DFT results

emplectite CuBiS₂, external pressure of 1.5 GPa / WC / calculated smallest valence-to-conduction band gap at the same k-point: 0.725 eV [lab value: CuBiS2 (Pnma) at ambient pressure: band gap = 1.65 eV (approximate value)]
InAlP2 in P3m1, -2.25% uniaxial strain along [0001], other dimensions held / GW (G0W0 from r²SCAN) / calculated smallest valence-to-conduction band gap at the same k-point: 2.567 eV [lab value: Al0.5In0.5P (alloy, F-43m): smallest direct gap = 2.61 eV (film, 6e+17 carriers per cm³, p-type cladding layer in laser structure, photoreflectance)]
ordered In₀.₇₅Ga₀.₂₅As₀.₂₅P₀.₂₅Sb₀.₅ in Cm, #8 / HISS / calculated smallest valence-to-conduction band gap at the same k-point: 0.527 eV
Sn₂MgO₂Cl₂ in C2/m, #12 / HSE06 / calculated smallest valence-to-conduction band gap at the same k-point: 3.393 eV
wurtzite cadmium selenide in P6₃mc, #186, -1% biaxial strain parallel to (112̄0) / HSE06 / calculated smallest valence-to-conduction band gap at the same k-point: 1.577 eV [lab value: unstrained CdSe (α, P63mc): band gap = 1.74 eV (298 K)]
Cs₂KGaF₆ in Fm3̄m, #225 / DD-r²SCANH / calculated smallest valence-to-conduction band gap at the same k-point: 11.78 eV
GeAs2Te4 in R-3m, +2.4% biaxial strain in the (0001) plane / evGW0@r²SCAN (remark: doubtful) / calculated smallest valence-to-conduction band gap at the same k-point: 0.398 eV
TiPtSi in F4̄3m, #216 / r2SCAN / calculated smallest valence-to-conduction band gap at the same k-point: 2.065 eV
MgO in Fm-3m, +3% shear strain between [001] and [110] / GLLB-SC / calculated smallest valence-to-conduction band gap at the same k-point: 8.156 eV [lab value: unstrained MgO (rock-salt, Fm-3m): band gap = 7.8 eV (approximate)]
CdGaSbS in R3m, #160, -1.6% biaxial strain parallel to (112̄0) / HSE06 / calculated smallest valence-to-conduction band gap at the same k-point: 0.895 eV / energy relative to the unstrained structure: 5.637 meV per atom / mean biaxial stress (tension positive): -1.825 GPa
Ba₂CaAl₂As₄ in C2/m, #12 / HSE03 / calculated smallest valence-to-conduction band gap at the same k-point: 0.779 eV
Y₂ZnTiO₆ in R3̄, #148 / HSE06 / calculated smallest valence-to-conduction band gap at the same k-point: 4.992 eV / orientationally averaged effective hole mass (harmonic average): 1.031 m₀ / modulus of rigidity (Hill average): 60.03 GPa / aggregate Young's modulus Y (VRH): 156.1 GPa / elastic constant C11: 279.4 GPa / elastic constant C12: 150.1 GPa
red lead in Pbam, #55, under uniaxial strain of +3% in the [010] direction / r²SCANh / calculated smallest valence-to-conduction band gap at the same k-point: 2.529 eV
fergusonite YNbO4 in C2/c / RS-DDH / calculated smallest valence-to-conduction band gap at the same k-point: 5.928 eV [lab value: band gap = 4.1 eV (powder, absorption edge and luminescence excitation)]
ordered In₀.₂Sc₀.₂Al₀.₆N in R3m, #160 / PBE0 / calculated smallest valence-to-conduction band gap at the same k-point: 3.385 eV
kesterite copper zinc germanium sulfide in I4̄, #82, +1% biaxial strain parallel to (100) / HSE06 / calculated smallest valence-to-conduction band gap at the same k-point: 1.974 eV / energy relative to the unstrained structure: 1.176 meV per atom / mean biaxial stress (tension positive): 0.970 GPa [lab value: unstrained Cu2ZnGeS4 (I-4): band gap = 2.11 eV (10 K, optical transmission)]
Pb₃CdSe₃Te in R3m, #160 / PBEsol / calculated smallest valence-to-conduction band gap at the same k-point: 0.530 eV
magnesium scandium selenide in I4̄2m, #121 / WC / calculated smallest valence-to-conduction band gap at the same k-point: 2.150 eV [lab value: MgSc2Se4 (Fd-3m): band gap = 2.3 eV (powder, optical absorption)]
ZnGa₂GeN₄ in Pm, #6, in the ZnAl₂GeN₄ lattice / LMBJ / calculated smallest valence-to-conduction band gap at the same k-point: 2.166 eV [lab value: unstrained ZnGa2GeN4 (alloy, P63mc): band gap = 3.02 eV]
GaAl3N2P2 in Pm, +4.5% uniaxial strain along [001] / r2SCAN / calculated smallest valence-to-conduction band gap at the same k-point: 0.954 eV
LaSnSbS6 in P312 / r2SCAN / calculated smallest valence-to-conduction band gap at the same k-point: 1.282 eV
Na₂BiInSe₄ in P2/m, #10 / LDA / calculated smallest valence-to-conduction band gap at the same k-point: 0.972 eV
RbLi₂Bi in Fm3̄m, #225 / LC-ωPBE / calculated smallest valence-to-conduction band gap at the same k-point: 4.899 eV
clausthalite (lead selenide), external pressure of 2 GPa / LDA / calculated smallest valence-to-conduction band gap at the same k-point: 0.158 eV [lab value: PbSe (rocksalt, Fm-3m) at ambient pressure: smallest direct gap = 0.29 eV (300 K, direct)]
Sc₂CuAgSn₂S₆ in Cm, #8, +2% [100] uniaxial strain, lateral dimensions fixed / HSE06 / calculated smallest valence-to-conduction band gap at the same k-point: 2.246 eV
bismuth niobate in C2/c, #15, -2% biaxial strain parallel to (001) / HSE06 / calculated smallest valence-to-conduction band gap at the same k-point: 3.839 eV [lab value: BiNbO4 (P-1): optical gap = 3.36 eV (at an unstated temperature, by diffuse reflectance, on a polycrystal)]
beryllium peroxide in Pa3̄, #205 / PBEsol / calculated smallest valence-to-conduction band gap at the same k-point: 4.187 eV
niobium pentoxide in C2/m, #12, under uniaxial strain of -0.8% in the [100] direction / DD-r²SCANH / calculated smallest valence-to-conduction band gap at the same k-point: 5.228 eV [lab value: unstrained Nb2O5 (orthorhombic T-phase, Pbam): band gap = 3.42 eV (powder, UV-vis spectroscopy)]
ordered Ga₀.₇₅Al₀.₂₅P₀.₂₅As₀.₇₅ in Pmm2, #25 / r2SCAN / calculated smallest valence-to-conduction band gap at the same k-point: 1.470 eV
Na2ZnGeS3Te in Cm / optPBE-vdW / calculated smallest valence-to-conduction band gap at the same k-point: 0.849 eV
ordered Cd₀.₂₅Zn₀.₇₅Se₀.₅Te₀.₅ in R3m, #160 / r2SCAN / calculated smallest valence-to-conduction band gap at the same k-point: 0.457 eV
KAgCaSeS in P1̄, #2 / r²SCAN+D3(BJ) / calculated smallest valence-to-conduction band gap at the same k-point: 2.966 eV